DFT results

VS (Pnma) by DFT-PBEsol → mean atomic volume 13.0 Å^3/atom [experiment: volume 14.11 Å³/atom (diffraction)]
Hf2GeAs3 (P-4m2) by DFT-r2SCAN → mean atomic volume 18.6 Å^3/atom
RaGeTeO6 (P312) by DFT-r2SCAN → mean atomic volume 15.2 Å^3/atom
Ca(ClO2)2 (Ccce) by DFT-r2SCAN → mean atomic volume 14.7 Å^3/atom [experiment: volume 14.84 Å³/atom (293 K, diffraction)]
MoGeSi (P4/nmm) by r2SCAN+rVV10 → mean atomic volume 14.1 Å^3/atom
PSCl (Cc) by rev-vdW-DF2 → mean atomic volume 26.7 Å^3/atom
BaB2Se4 (Cccm) by DFT-r2SCAN → mean atomic volume 24.9 Å^3/atom
AlGeSe (P-3m1) by HSE06+D3 → mean atomic volume 23.3 Å^3/atom
KHf3P4 (R-3m) by DFT-r2SCAN → mean atomic volume 21.2 Å^3/atom
tungsten trioxide (P6mm) by r2SCAN+U → mean atomic volume 15.2 Å^3/atom [experiment: WO3 (P21/c): volume 13.24 Å³/atom (diffraction)]
RaAsS3 (Cmc21) by r2SCAN+rVV10 → mean atomic volume 27.2 Å^3/atom
ReLu4Te2 (I4/mcm) by r2SCAN+rVV10 → mean atomic volume 27.0 Å^3/atom
PdMg2H2 (I4/mmm) by DFT-r2SCAN → mean atomic volume 11.5 Å^3/atom
OsW (Pmma), non-spin-polarized by DFT-r2SCAN → mean atomic volume 15.0 Å^3/atom
PdF4 (Fdd2) by DFT-r2SCAN → mean atomic volume 12.5 Å^3/atom [experiment: volume 12.57 Å³/atom (diffraction)]
palladium monotelluride (Fm-3m) by DFT-PBEsol → mean atomic volume 20.9 Å^3/atom [experiment: PdTe (P63/mmc): volume 21.17 Å³/atom (diffraction)]